Calculated properties

Task: estimate the r2SCAN+U result for monoclinic Ni2MnPtO8 in #10.
Answer: shear modulus 88.1 GPa, Young's modulus 220 GPa, Poisson ratio 0.25, density 7.14 g/cm³, hydrostatic bulk modulus 135 GPa and universal anisotropy index 1.4

Q: What does r²SCAN give for tetragonal Ca2MoNi3P4 in #115?
A: The shear modulus is 65.2 GPa, the Young's modulus is 167 GPa, the Poisson ratio is 0.28, the density is 5.26 g/cm³, the hydrostatic bulk modulus is 128 GPa and the universal anisotropy index is 0.04.

Q: What does r²SCAN give for Ag5Al2F12 in C2/m?
A: The shear modulus is 10.3 GPa, the Young's modulus is 29.2 GPa, the Poisson ratio is 0.42, the density is 5.18 g/cm³, the hydrostatic bulk modulus is 55.1 GPa and the universal anisotropy index is 8.0.

Task: estimate the r2SCAN+U result for orthorhombic YBiCr2O8 in #22.
Answer: shear modulus 42.5 GPa, Young's modulus 115 GPa, Poisson ratio 0.35, density 5.37 g/cm³, hydrostatic bulk modulus 123 GPa and universal anisotropy index 3.2

Q: What does r2SCAN+rVV10 give for monoclinic PtGeS4 in #12?
A: The shear modulus is 32.2 GPa, the Young's modulus is 78.8 GPa, the Poisson ratio is 0.22, the density is 5.61 g/cm³, the hydrostatic bulk modulus is 32.0 GPa and the universal anisotropy index is 5.9.

Q: What does r²SCAN give for orthorhombic Ba2AgGa3 in #69?
A: The shear modulus is 19.7 GPa, the Young's modulus is 50.6 GPa, the Poisson ratio is 0.29, the density is 5.60 g/cm³, the hydrostatic bulk modulus is 39.2 GPa and the universal anisotropy index is 0.04.

Task: estimate the r²SCAN result for FeSi-type PtGa.
Answer: shear modulus 62.4 GPa, Young's modulus 169 GPa, Poisson ratio 0.35, density 14.8 g/cm³, hydrostatic bulk modulus 192 GPa and universal anisotropy index 0.00

Task: estimate the r²SCAN result for tetragonal Y2Ni3IrGa4 in #115.
Answer: shear modulus 41.9 GPa, Young's modulus 114 GPa, Poisson ratio 0.36, density 8.37 g/cm³, hydrostatic bulk modulus 131 GPa and universal anisotropy index 0.45

Q: What does r2SCAN+rVV10 give for monoclinic Rb2ZrTe3 in #14?
A: The shear modulus is 6.7 GPa, the Young's modulus is 17.7 GPa, the Poisson ratio is 0.32, the density is 4.70 g/cm³, the hydrostatic bulk modulus is 14.3 GPa and the universal anisotropy index is 3.9.

Task: estimate the r²SCAN result for cubic VWMn4 in #216.
Answer: shear modulus 110 GPa, Young's modulus 261 GPa, Poisson ratio 0.19, density 9.91 g/cm³, hydrostatic bulk modulus 141 GPa and universal anisotropy index 0.04

Task: estimate the r²SCAN result for orthorhombic indium orthovanadate in #30.
Answer: shear modulus 53.3 GPa, Young's modulus 142 GPa, Poisson ratio 0.34, density 5.58 g/cm³, hydrostatic bulk modulus 137 GPa and universal anisotropy index 1.1
As measured, InVO4 (Cmcm) has a bulk modulus of 69 GPa (powder, synchrotron X-ray diffraction in a diamond-anvil cell). As measured, InVO4 (phase not stated) has a density of 4.61 g/cm³ (crystalline phase).

Task: estimate the r²SCAN result for cubic Laves phase PrOs2.
Answer: shear modulus 14.3 GPa, Young's modulus 41.9 GPa, Poisson ratio 0.47, density 15.2 g/cm³, hydrostatic bulk modulus 205 GPa and universal anisotropy index 6.8

Q: What does r²SCAN give for cubic Ag7Sb in #225?
A: The shear modulus is 23.4 GPa, the Young's modulus is 64.7 GPa, the Poisson ratio is 0.38, the density is 9.94 g/cm³, the hydrostatic bulk modulus is 92.6 GPa and the universal anisotropy index is 1.7.

Q: What does r²SCAN give for orthorhombic Pd4AgAu in #65?
A: The shear modulus is 45.6 GPa, the Young's modulus is 125 GPa, the Poisson ratio is 0.37, the density is 12.9 g/cm³, the hydrostatic bulk modulus is 163 GPa and the universal anisotropy index is 1.7.

Q: What does r2SCAN+rVV10 give for monoclinic MgCdSe2 in #8?
A: The shear modulus is 15.2 GPa, the Young's modulus is 41.6 GPa, the Poisson ratio is 0.37, the density is 4.50 g/cm³, the hydrostatic bulk modulus is 52.0 GPa and the universal anisotropy index is 0.16.

Task: estimate the r²SCAN result for cubic TiPdZn2 in #216.
Answer: shear modulus 36.6 GPa, Young's modulus 101 GPa, Poisson ratio 0.38, density 8.17 g/cm³, hydrostatic bulk modulus 144 GPa and universal anisotropy index 9.6

Task: estimate the r²SCAN result for triclinic Ta3CoN in #2.
Answer: shear modulus 111 GPa, Young's modulus 291 GPa, Poisson ratio 0.31, density 15 g/cm³, hydrostatic bulk modulus 256 GPa and universal anisotropy index 0.35

Q: What does r²SCAN give for rhombohedral Cu3CrTe3S in #160?
A: The shear modulus is 17.2 GPa, the Young's modulus is 44.1 GPa, the Poisson ratio is 0.29, the density is 5.66 g/cm³, the hydrostatic bulk modulus is 34.0 GPa and the universal anisotropy index is 0.14.

Q: What does r²SCAN give for YPtGe2 in Immm?
A: The shear modulus is 58.5 GPa, the Young's modulus is 151 GPa, the Poisson ratio is 0.29, the density is 9.23 g/cm³, the hydrostatic bulk modulus is 123 GPa and the universal anisotropy index is 0.44.

Q: What does r²SCAN give for orthorhombic Zr3NiIr2ZnAl2 in #38?
A: The shear modulus is 58.1 GPa, the Young's modulus is 156 GPa, the Poisson ratio is 0.34, the density is 9.24 g/cm³, the hydrostatic bulk modulus is 164 GPa and the universal anisotropy index is 2.4.

Task: estimate the r²SCAN result for rhombohedral Sc2AsTe in #160.
Answer: shear modulus 50.1 GPa, Young's modulus 124 GPa, Poisson ratio 0.24, density 5.28 g/cm³, hydrostatic bulk modulus 77.9 GPa and universal anisotropy index 0.12

Q: What does r²SCAN give for cubic Zr6Sn2C in #225?
A: The shear modulus is 35.0 GPa, the Young's modulus is 95.8 GPa, the Poisson ratio is 0.37, the density is 7.17 g/cm³, the hydrostatic bulk modulus is 123 GPa and the universal anisotropy index is 5.8.

Task: estimate the r²SCAN result for Sc6MnGa5 in Immm.
Answer: shear modulus 33.9 GPa, Young's modulus 89.0 GPa, Poisson ratio 0.31, density 4.97 g/cm³, hydrostatic bulk modulus 79.7 GPa and universal anisotropy index 5.4

Task: estimate the r²SCAN result for rhombohedral Mg2Co3Cu in #166.
Answer: shear modulus 59.4 GPa, Young's modulus 151 GPa, Poisson ratio 0.27, density 5.94 g/cm³, hydrostatic bulk modulus 111 GPa and universal anisotropy index 0.18

Task: estimate the r²SCAN result for tetragonal MnCoZn2 in #139.
Answer: shear modulus 64.3 GPa, Young's modulus 163 GPa, Poisson ratio 0.27, density 7.92 g/cm³, hydrostatic bulk modulus 119 GPa and universal anisotropy index 2.8

Task: estimate the r²SCAN result for tetragonal Cu2FeInS4 in #121.
Answer: shear modulus 26.8 GPa, Young's modulus 72.2 GPa, Poisson ratio 0.35, density 4.50 g/cm³, hydrostatic bulk modulus 79.5 GPa and universal anisotropy index 0.83

Task: estimate the r²SCAN result for tetragonal MnIr4Ga3 in #139.
Answer: shear modulus 99.6 GPa, Young's modulus 263 GPa, Poisson ratio 0.32, density 15.5 g/cm³, hydrostatic bulk modulus 241 GPa and universal anisotropy index 0.15

Task: estimate the r²SCAN result for tetragonal Y2NbRuSi2 in #115.
Answer: shear modulus 49.1 GPa, Young's modulus 128 GPa, Poisson ratio 0.31, density 6.01 g/cm³, hydrostatic bulk modulus 109 GPa and universal anisotropy index 0.70

Task: estimate the r2SCAN+rVV10 result for SrPdSb2 in Cmcm.
Answer: shear modulus 21.0 GPa, Young's modulus 57.0 GPa, Poisson ratio 0.35, density 6.83 g/cm³, hydrostatic bulk modulus 63.1 GPa and universal anisotropy index 0.40

Q: What does r2SCAN+U give for cubic strontium manganese trioxide?
A: The shear modulus is 129 GPa, the Young's modulus is 314 GPa, the Poisson ratio is 0.22, the density is 5.78 g/cm³, the hydrostatic bulk modulus is 189 GPa and the universal anisotropy index is 0.03.
Experiment gives SrMnO3 (6-layer polytype, P63/mmc) a bulk modulus of 143.7 GPa (powder, synchrotron XRD in diamond anvil cell).

Task: estimate the r²SCAN result for Li2Cu2TeO6 in C2/m.
Answer: shear modulus 48.1 GPa, Young's modulus 120 GPa, Poisson ratio 0.24, density 5.14 g/cm³, hydrostatic bulk modulus 69.5 GPa and universal anisotropy index 2.0

Q: What does r²SCAN give for orthorhombic YMoSi in #62?
A: The shear modulus is 74.9 GPa, the Young's modulus is 187 GPa, the Poisson ratio is 0.25, the density is 6.15 g/cm³, the hydrostatic bulk modulus is 122 GPa and the universal anisotropy index is 0.61.